Calculated properties

r2SCAN+U predicts that Ti4Mg3O8 (Immm, no. 71) has an energy of formation of -2.88 eV per atom. DFT-r2SCAN predicts that SnSr3O4 (Cm, no. 8) has a calculated band gap of 2.46 eV. r2SCAN+rVV10 predicts that HgCd2BeTe4 (I-42m) has a density of 6.32 g/cm³, an energy above competing phases of 16 meV/atom and a cohesive energy of 2.56 eV/atom. DFT-r2SCAN gives GaInSc2 (Fm-3m, no. 225) a density of 5.54 g/cm³, an energy above competing phases of 86 meV/atom, a cohesive energy of 3.86 eV/atom and a states at Fermi level of 0.49 per eV per atom. DFT-r2SCAN predicts that Al2FeGe (Pmma, no. 51) has a largest atomic moment of 1.03 μB, a magnetisation of 0.00 T and a size of the spin polarisation at Fermi level of 33 %. r2SCAN+rVV10 gives SiTeSe (I41/acd) an energy of formation of -0.28 eV per atom. DFT-r2SCAN gives iron diboride (Pnma, no. 62) a density of 6.06 g/cm³, an energy above competing phases of 40 meV/atom and a cohesive energy of 5.82 eV/atom. DFT-r2SCAN gives PdYAs (Pnma, no. 62) a bulk modulus of 115 GPa. DFT-r2SCAN gives titanium nitride a volume of 9.5 Å³ per atom. Experiment gives it a volume of 9.51 Å³/atom (diffraction). r2SCAN+U predicts that CaMnO(SeO3) (C2) has a density of 3.81 g/cm³ and an energy above competing phases of 102 meV/atom. DFT-r2SCAN gives Mo4YN5 (Pbcm, no. 57) a volume of 12.4 Å³ per atom. r2SCAN+rVV10 gives Ru3S5F2 (R-3, no. 148) a density of 5.83 g/cm³, an energy above competing phases of 98 meV/atom and a cohesive energy of 4.67 eV/atom.